Calculated properties

[r2SCAN+rVV10] Bi3SbS6 [P21/m, No. 11]: V/N = 24.9 Å³ per atom
[DFT-r2SCAN] DySiO(0001) [R-3m, No. 166] (remark: 4f levels left out): VBM depth below vacuum = 3.21 eV
[r2SCAN+rVV10] γ-bismuth tin oxide: shear modulus of elasticity = 81 GPa, E = 211 GPa
[r2SCANh] Ba12Sr4Ti15SnO48 [R3m, No. 160]: V/N = 12.7 Å³ per atom
[DFT-r2SCAN] CaAgAsO4 [Cmcm, No. 63]: magnetic moment per atom = 0.00 Bohr magnetons per atom
[r2SCAN+U] double perovskite Ba2MnMoO6 [Fm-3m, No. 225], neutral Mo vacancy: change in net magnetic moment per vacancy = 0.00 Bohr magnetons
[DFT-r2SCAN] Cu4Zn3Ga2 [P4/mmm, No. 123]: bulk modulus B = 118 GPa
[DFT-r2SCAN] La3Ag3As4 [I-43d, No. 220]: V/N = 23.7 Å³ per atom
[DFT-r2SCAN] ScTaGe(001) [P4/nmm, No. 129]: E_surf = 1.10 J m⁻²
[DFT-PBEsol] Sr5Sn2Bi [I4/mcm, No. 140] (remark: the magnetic order is undecided): maximum local moment m_max = 0.02 Bohr magnetons, saturation magnetic polarisation Js = 0.01 T, Fermi-level spin polarization magnitude = 9 %
[r2SCAN+rVV10] CaSn4Te5 [R-3m]: V/N = 32.0 Å³ per atom
[r2SCAN+rVV10] Sr3MoO6 [R-3, No. 148]: V/N = 14.7 Å³ per atom
[DFT-r2SCAN] SrThO3 [Pnma]: theoretical density = 7.19 g/cm³, signed distance to the hull of all other phases (positive above) = 76 meV per atom, cohesion energy = 6.88 eV/atom [lab value: density 7.07 g/cm³ (orthorhombic perovskite, theoretical density)]
[r2SCANh] Zn8Ga15Ge8SbN32 [I-4, No. 82]: calculated band gap Eg = 1.06 eV
[DFT-r2SCAN] BaCaGaF7 [P21/c, No. 14]: magnetic moment per atom = 0.00 Bohr magnetons per atom
[DFT-r2SCAN] Pt3Bi2S2 [I213, No. 199]: V/N = 21.9 Å³ per atom [lab value: volume 21.25 Å³/atom (diffraction)]